Comparing methods with experiment: volume

Fe2F5·2H2O (Imma): calculated: r2SCAN+U 10.36 Å³/atom | experiment: 10.36 Å³/atom (diffraction)
Sr7Nb6O21 (R-3): calculated: DFT-PBEsol 13.09 Å³/atom; r2SCAN+rVV10 13.16 Å³/atom; DFT (r2SCAN) 13.29 Å³/atom | experiment: 13.20 Å³/atom (diffraction)
tetradymite-type Bi2TeSe2: calculated: PET-OMAD-S+D3(BJ) (machine-learned potential) 28.18 Å³/atom; DFT (r2SCAN) 32.23 Å³/atom; r2SCAN+D4 31.25 Å³/atom; HSE06+D3 28.93 Å³/atom; DFT (LDA) 29.03 Å³/atom | experiment: 29.43 Å³/atom (diffraction)
hilgardite-3A (Ca2B5O9Cl·H2O) (P1): calculated: DFT (r2SCAN) 10.23 Å³/atom | experiment: 10.25 Å³/atom (diffraction)
LaAgOS (P4/nmm): calculated: DFT (LDA) 17.39 Å³/atom; DFT-PBE 19.03 Å³/atom; DFT-PBEsol 17.99 Å³/atom; DFT (r2SCAN) 18.83 Å³/atom; hybrid DFT (HSE06) 18.84 Å³/atom | experiment: 18.53 Å³/atom (diffraction); 18.74 Å³/atom (diffraction)
LiBa5Nb4O15 (R-3m): calculated: DFT (r2SCAN) 13.91 Å³/atom | experiment: 13.86 Å³/atom (298 K, diffraction)
Sb2TeSe2 (R3m): calculated: DFT (LDA) 27.43 Å³/atom; optB88-vdW 30.39 Å³/atom; DFT (r2SCAN) 30.18 Å³/atom; rVV10 30.07 Å³/atom; PET-OMat-S+D3(BJ) (machine-learned potential) 28.05 Å³/atom | experiment: 28.79 Å³/atom (diffraction)
Na4Ni7(PO4)6 (Cm): calculated: r2SCAN+U 11.27 Å³/atom | experiment: 11.13 Å³/atom (diffraction)
C10H5ClO3 (P-1): calculated: rVV10 10.67 Å³/atom; r2SCAN+D3(BJ) 10.66 Å³/atom; r2SCAN+D3(BJ)-ATM 10.79 Å³/atom; r2SCAN+rVV10 10.49 Å³/atom; HSE06+D3 11.14 Å³/atom | experiment: 11.05 Å³/atom (100 K, diffraction)
Ag4CdGe2S7 (Cc): calculated: r2SCANh 22.66 Å³/atom; DFT (r2SCAN) 22.66 Å³/atom; hybrid DFT (HSE06) 23.02 Å³/atom; r2SCAN+rVV10 22.2 Å³/atom | experiment: 22.37 Å³/atom (diffraction)
Lu6FeSb2 (P-62m): calculated: DFT-PBE 25.11 Å³/atom; DFT (r2SCAN) 25.06 Å³/atom; DFT-PBEsol 23.83 Å³/atom | experiment: 24.87 Å³/atom (diffraction)
EuIrAl4Si2 (P4/mmm): calculated: DFT-PBE 18.28 Å³/atom; DFT (r2SCAN) 18.07 Å³/atom | experiment: 18.18 Å³/atom (295 K, diffraction)